Simulation summary

* LiNbO3-type TiZnO$_3$, +0.5% uniaxial deformation along [1$\bar{1}$00]: PBE cell length a 5.157 Å, unit-cell parameter c 13.93 Å, density 5.027 g cm⁻³, mean nearest-neighbour distance 1.902 Å, shortest bond length from Ti to its first coordination sphere 1.865 Å, longest Ti–neighbour distance in the first coordination sphere 1.872 Å [observed: unstrained TiZnO3 (R3c): a = 5.095, c = 13.718 Å (powder X-ray diffraction); unstrained TiZnO3 (R-3): density = 5.16 g/cm³]
* AlIn$_2$Sb$_3$ [I$\bar{4}$m2], (001) biaxial strain, ε = +0.5%: r2SCAN cell length a 4.570 Å, unit-cell parameter c 19.17 Å, density 5.159 g cm⁻³, mean nearest-neighbour distance 2.768 Å, shortest bond length from Al to its first coordination sphere 2.711 Å, longest Al–neighbour distance in the first coordination sphere 2.711 Å
* FeNiP [Pm]: PBE cell length a 5.800 Å, lattice parameter b 3.390 Å, unit-cell parameter c 5.831 Å, density 7.284 g cm⁻³, mean nearest-neighbour distance 2.231 Å, β angle of the conventional unit cell 119.8 deg
* Sn2Si6C7Ge [P3m1]: PBEsol cell length a 3.257 Å, unit-cell parameter c 22.13 Å, density 4.595 g cm⁻³, mean nearest-neighbour distance 1.948 Å
* GeSi$_{11}$ [Pmm2]: PBEsol cell length a 3.862 Å, lattice parameter b 11.59 Å, unit-cell parameter c 5.451 Å, density 2.596 g cm⁻³, mean nearest-neighbour distance 2.358 Å, shortest bond length from Ge to its first coordination sphere 2.390 Å
* SnSi$_2$Ge$_3$ [Imm2], +0.5% uniaxial deformation along [001]: r2SCAN cell length a 4.041 Å, lattice parameter b 12.12 Å, unit-cell parameter c 5.765 Å, density 4.620 g cm⁻³, mean nearest-neighbour distance 2.434 Å, shortest bond length from Sn to its first coordination sphere 2.599 Å
* AlGaCO [P3m1], external pressure of 5 GPa: PBEsol cell length a 3.262 Å, unit-cell parameter c 5.027 Å, density 4.469 g cm⁻³, mean nearest-neighbour distance 1.898 Å, shortest bond length from Al to its first coordination sphere 1.912 Å, longest Al–neighbour distance in the first coordination sphere 1.937 Å
* TaHf$_2$ScO$_8$ [I$\bar{4}$]: PBEsol cell length a 5.009 Å, unit-cell parameter c 10.28 Å, density 9.159 g cm⁻³, mean nearest-neighbour distance 2.001 Å, shortest bond length from Sc to its first coordination sphere 2.078 Å, longest Sc–neighbour distance in the first coordination sphere 2.078 Å
* PtFe$_6$Mn [P4/mmm], +1% uniaxial deformation along [110]: PBEsol cell length a 4.051 Å, unit-cell parameter c 5.726 Å, density 10.34 g cm⁻³, mean nearest-neighbour distance 2.460 Å, shortest bond length from Mn to its first coordination sphere 2.524 Å, longest Mn–neighbour distance in the first coordination sphere 2.524 Å
* GaInAsSb [Pmm2], (001) biaxial strain, ε = -2.4%: PBE cell length a 4.256 Å, lattice parameter b 4.290 Å, unit-cell parameter c 6.365 Å, density 5.447 g cm⁻³, mean nearest-neighbour distance 2.601 Å, shortest bond length from Ga to its first coordination sphere 2.540 Å
* SnMn$_2$NaF$_9$ [C2/c]: PBE+U cell length a 7.073 Å, lattice parameter b 13.29 Å, unit-cell parameter c 7.747 Å, β angle of the conventional unit cell 92.40 deg
* Sc5InAlN7 [Cm], -2.4% biaxial strain in the (001) plane: r2SCAN cell length a 13.47 Å, lattice parameter b 3.095 Å, unit-cell parameter c 7.817 Å, density 5.093 g cm⁻³, mean nearest-neighbour distance 2.155 Å, shortest bond length from Al to its first coordination sphere 2.113 Å
* Nb4AlN5 [C2/m]: r2SCAN cell length a 10.32 Å, lattice parameter b 3.059 Å, unit-cell parameter c 7.488 Å, density 7.520 g cm⁻³, mean nearest-neighbour distance 2.065 Å, β angle of the conventional unit cell 118.9 deg
* dhcp Al, external pressure of 1.5 GPa: r2SCAN cell length a 2.811 Å, unit-cell parameter c 9.156 Å, density 2.860 g cm⁻³, mean nearest-neighbour distance 2.806 Å, shortest bond length from Al to its first coordination sphere 2.806 Å, longest Al–neighbour distance in the first coordination sphere 2.811 Å [observed: Al (Fm-3m) at ambient pressure: density = 2698 kg/m³ (293 K)]
* RuMnO4 [Pmmm], -2% biaxial strain in the (001) plane: PBEsol cell length a 2.915 Å, lattice parameter b 6.137 Å, unit-cell parameter c 6.353 Å, density 6.428 g cm⁻³, mean nearest-neighbour distance 1.876 Å, shortest bond length from Ru to its first coordination sphere 1.896 Å
* YLa [P$\bar{6}$m2], (0001) biaxial strain, ε = +3.6%: PBEsol cell length a 3.741 Å, unit-cell parameter c 5.679 Å, density 5.497 g cm⁻³, mean nearest-neighbour distance 3.567 Å, shortest bond length from Y to its first coordination sphere 3.567 Å, longest Y–neighbour distance in the first coordination sphere 3.741 Å